Computed values

Crystal; Symmetry; Case; Method; Remark; Cell volume per atom [Å3/atom]; lab value
AlBi2FeO6; C2/m; -; PET-OMat-S (machine-learned potential); -; 12; -
Au2In6Sn; P-3m1; (0001) plane strained biaxially by +1.2%; DFT-PBEsol; -; 26; -
Mn2Ni2N; Cmmm; -; DFT-PBE; -; 11; -
antifluorite magnesium plumbide; -; (001) plane strained biaxially by -0.75%; EAM (force field); -; 31; unstrained Mg2Pb (Fm-3m): volume 26.62 Å³/atom (diffraction)
SeS; C2; C2 order with 33% unlike pairs; PBEsol+D3; -; 23; -
ordered InSe0.125S0.5Te0.375; Cmm2; [001] axis strained uniaxially by -0.75%; DFT-PBEsol; -; 27; -
Cd2ZnS2Se; P3m1; -; PET-OMAD-S (machine-learned potential); -; 24; -
Co2PtO4; Imma; -; DFT-PBE; not the ground state; 11; -
Ge3Sn; P3m1; -; MACE-MPA-0 (machine-learned potential); -; 26; -
ordered Sn0.5Ge0.5Se; Pmc21; (001) plane strained biaxially by -0.5%; DFT (LDA); -; 24; -
Ge2SiC; P-6m2; at 0.5 GPa; rev-vdW-DF2; -; 21; -
CSi5; P-3m1; -; DFT-PBEsol; -; 16; -
BiSbTe3; R3m; -; rev-vdW-DF2; -; 34; -
KCdSb; P4/nmm; [110] axis strained uniaxially by -0.75%; DFT-r2SCAN; -; 32; -
Y2Pd2BiSb; R3m; -; DFT-PBEsol; -; 24; -
NbW3S8; P-6m2; -; DFT (LDA); -; 17; -
Ta2VNb3C6; C2/m; -; DFT-r2SCAN; -; 11; -
Nb2CN; Imma; -; DFT-r2SCAN; -; 11; -
ordered W0.75Mo0.25Se0.75Te1.25; Pm; [010] axis strained uniaxially by +0.8%; r²SCAN+D3(BJ); -; 24; -
MnGaTaO5; C2/c; -; PBE+U; -; 13; -
ordered Si0.5Ge0.5O2; Cmmm; [001] axis strained uniaxially by -1.5%; DFT-PBE; -; 9; -
NiAl2; I4/mmm; -; DFT-r2SCAN; -; 13; -
ordered Mg0.25Zn0.75O; P3m1; (0001) plane strained biaxially by -0.5%; DFT-PBEsol; -; 12; -
K4CdP2; R-3m; [11-20] axis strained uniaxially by +0.8%; DFT-r2SCAN; -; 36; -